Calculated properties

## Sn₂Pt₂S₇Se (Cm, monoclinic)
DFT-PBEsol results
average volume per atom: 23 Å3/atom

## Cu₃Ag₃Sn₂ (P4mm, tetragonal), -3% (001) biaxial strain
DFT-PBE results
average volume per atom: 17 Å3/atom

## VNbO₄ (Cmmm, orthorhombic), P = 10 GPa
DFT-PBEsol results
average volume per atom: 10 Å3/atom

## CdIn2SnSb4 (Cm)
PET-OMAD-S (machine-learned potential) results
average volume per atom: 34 Å3/atom

## D019 trititanium aluminide
WC results
average volume per atom: 16 Å3/atom
experiment: volume 16.72 Å³/atom (300 K, diffraction)

## NbSiC₂ (P6₃mc, hexagonal)
DFT-PBEsol results
average volume per atom: 12 Å3/atom

## zirconium monosulfide (P4/nmm, tetragonal), -0.75% (001) biaxial strain
DFT (LDA) results
average volume per atom: 17 Å3/atom
experiment: unstrained ZrS (P4/nmm): volume 19.88 Å³/atom (diffraction)

## boron nitride (Fm-3m, cubic)
vdW-DF-cx results
average volume per atom: 5 Å3/atom
experiment: BN (F-43m): volume 5.91 Å³/atom (diffraction)

## RuAgO3 (Fd-3m)
DFT (LDA) results
average volume per atom: 12 Å3/atom

## V2WGe6 (C222)
DFT-PBE results
average volume per atom: 15 Å3/atom

## platinum monogermanide (P6₃/mmc, hexagonal)
MACE-MPA-0 (machine-learned potential) results
average volume per atom: 18 Å3/atom
experiment: PtGe (Pnma): volume 16.08 Å³/atom (diffraction)

## Hg₂ZnN₂ (I4/mmm, tetragonal)
PET-MAD-S 1.6 (machine-learned potential) results
average volume per atom: 15 Å3/atom

## TiTaO₄ (Cmc2₁, orthorhombic), P = 5 GPa
MACE-MPA-0 (machine-learned potential) results
average volume per atom: 11 Å3/atom

## CuAl₅ (Pmmn, orthorhombic), P = 1.5 GPa
EAM (force field) results
average volume per atom: 16 Å3/atom

## In₃GaO₆ (R3, rhombohedral)
SevenNet-l3i5+D3(BJ) (machine-learned potential) results
average volume per atom: 12 Å3/atom

## W2ReO9 (Cmmm), +0.75% uniaxial strain along [100]
PET-OMAD-S (machine-learned potential) results
average volume per atom: 14 Å3/atom

## GaAlSb₂ (Cm, monoclinic), +3.6% axial strain in the [100] direction
DFT-PBEsol results
average volume per atom: 30 Å3/atom

## PtPb2 (I4/mcm)
PET-OMat-S (machine-learned potential) results
average volume per atom: 24 Å3/atom

## L10 TiGa
DFT-PBE results
average volume per atom: 16 Å3/atom

## ZrSSe (P2/m, monoclinic)
PBE+D3(BJ) results
average volume per atom: 23 Å3/atom

## TaGe (F-43m, cubic)
DFT-r2SCAN results
average volume per atom: 25 Å3/atom

## C14 HfFe2 (P63/mmc), at 10 GPa
CHGNet 0.3.0 (machine-learned potential) results
average volume per atom: 13 Å3/atom

## TaNbN (Cm, monoclinic), -0.8% (001) biaxial strain
DFT-PBE results
average volume per atom: 13 Å3/atom

## Y₃AlO₆ (R3, rhombohedral), -0.8% (0001) biaxial strain
CHGNet 0.3.0 (machine-learned potential) results
average volume per atom: 13 Å3/atom

## BaSrZr2O6 (Amm2)
rigid-ion Morse (force field) results
remark: doubtful
average volume per atom: 15 Å3/atom

## wurtzite gallium nitride (P6₃mc, hexagonal)
GFN1-xTB (tight binding) results
average volume per atom: 13 Å3/atom
experiment: volume 11.52 Å³/atom (diffraction)

## tungsten trisulfide (P4/ncc, tetragonal)
PBE+D3(BJ) results
average volume per atom: 23 Å3/atom

## In2O3 (C2/m)
DFT-PBEsol results
average volume per atom: 13 Å3/atom
experiment: In2O3 (R-3c): volume 12.61 Å³/atom (diffraction)

## In₂AlAs₃ (P3m1, trigonal)
r²SCAN+D3(BJ) results
average volume per atom: 26 Å3/atom

## Ta₂WMoSi₈ (Cmm2, orthorhombic)
DFT-PBEsol results
average volume per atom: 14 Å3/atom

## rock-salt hafnium carbide (Fm-3m, cubic)
PET-OMAD-S (machine-learned potential) results
average volume per atom: 12 Å3/atom

## CaPbSn₂O₆ (Amm2, orthorhombic), P = 4 GPa
SevenNet-l3i5 (machine-learned potential) results
average volume per atom: 13 Å3/atom